Computed values

DFT-r2SCAN run on Pt2HfGe (space group Cmcm) finished: volume = 16.6 Å3/atom
DFT-r2SCAN run on LiMoO2(AsO4) (space group Pna21) finished: volume = 11.4 Å3/atom; vs experimental value: volume = 11.39 Å³/atom (diffraction)
DFT-r2SCAN run on AmYO₄ (space group R-3m, rhombohedral) finished: volume = 12.6 Å3/atom
DFT-r2SCAN run on RuLa₃ (space group Pnma, orthorhombic) finished: volume = 31.1 Å3/atom
DFT-r2SCAN run on MgAu4Ga (space group Cmmm) finished: volume = 17.1 Å3/atom
DFT-r2SCAN run on RhNaF₄ (space group P2₁/c, monoclinic) finished: volume = 12.8 Å3/atom
DFT-r2SCAN run on double perovskite NbDySr₂O₆ finished: volume = 14.1 Å3/atom
r2SCAN+rVV10 run on Ba4AsNI2 (space group P2/m) finished: volume = 36.4 Å3/atom
DFT-r2SCAN run on Dy(IO₃)₃ (dysprosium iodate) (space group P2₁/c, monoclinic) finished: volume = 15.3 Å3/atom
r2SCAN+rVV10 run on Ba2SbAs (space group Cm) finished: volume = 36.3 Å3/atom
r2SCAN+rVV10 run on ZrGa₂Cl₆ (space group P2₁/c, monoclinic) finished: volume = 26.5 Å3/atom
r2SCAN+rVV10 run on AgRb₃S₂ (space group Ibam, orthorhombic) finished: volume = 34.9 Å3/atom
r2SCAN+rVV10 run on C₈H₁₂O₂S (space group P2₁, monoclinic) finished: volume = 8.7 Å3/atom; vs experimental value: volume = 9.14 Å³/atom (150 K, diffraction)
DFT-r2SCAN run on PtCo₃V₂ (space group Cmmm, orthorhombic) finished: volume = 12.2 Å3/atom
DFT-r2SCAN run on Pt₈Fe₂V (space group C2/m, monoclinic) finished: volume = 14.7 Å3/atom
DFT-r2SCAN run on Pd₆La₅ (space group Cmmm, orthorhombic) finished: volume = 24.9 Å3/atom
r2SCAN+rVV10 run on ErDy₃Na₄Se₈ (space group R-3m, rhombohedral) finished: volume = 24.9 Å3/atom
DFT-r2SCAN run on AlPd₄Mn (space group C2/m, monoclinic) finished: volume = 14.6 Å3/atom
DFT-r2SCAN run on GaFeNi₂ (space group Fm-3m, cubic) finished: volume = 11.6 Å3/atom
r2SCAN+rVV10 run on Pb₂Cs₃Br₄Cl₃ (space group Imm2, orthorhombic) finished: volume = 39.8 Å3/atom
DFT-r2SCAN run on CsCuBrF2 (space group Cmcm) finished: volume = 21.7 Å3/atom
DFT-r2SCAN run on SrMgCuGa2 (space group Imm2) finished: volume = 20.9 Å3/atom
DFT-r2SCAN run on CaAuIn5 (space group P4/mmm) finished: volume = 24.9 Å3/atom
DFT-r2SCAN run on Rh₃MnSr₂As₄ (space group P-4m2, tetragonal) finished: volume = 19.2 Å3/atom
r2SCAN+rVV10 run on PbSr₃Te₄ (space group Pmmm, orthorhombic) finished: volume = 36.4 Å3/atom
DFT-r2SCAN run on NbTaTh₂N₆ (space group P2₁/c, monoclinic) finished: volume = 13.1 Å3/atom
DFT-r2SCAN run on Na2MgIrO4 (space group P2/m) finished: volume = 10.8 Å3/atom
DFT-r2SCAN run on CaHfO₃ (calcium hafnate) (space group P4/mbm, tetragonal) finished: volume = 13.0 Å3/atom
r2SCAN+rVV10 run on C₁₆H₁₀AgClN₂O₄ (space group Pc, monoclinic) finished: volume = 10.1 Å3/atom
DFT-r2SCAN run on Pu₃CrCs₂O₁₂ (space group R-3m, rhombohedral) finished: volume = 17.0 Å3/atom
DFT-r2SCAN run on PtRh₄Ta₅ (space group P4/mmm, tetragonal) finished: volume = 15.7 Å3/atom
DFT-r2SCAN run on CuPdYLa (space group F-43m, cubic) finished: volume = 22.9 Å3/atom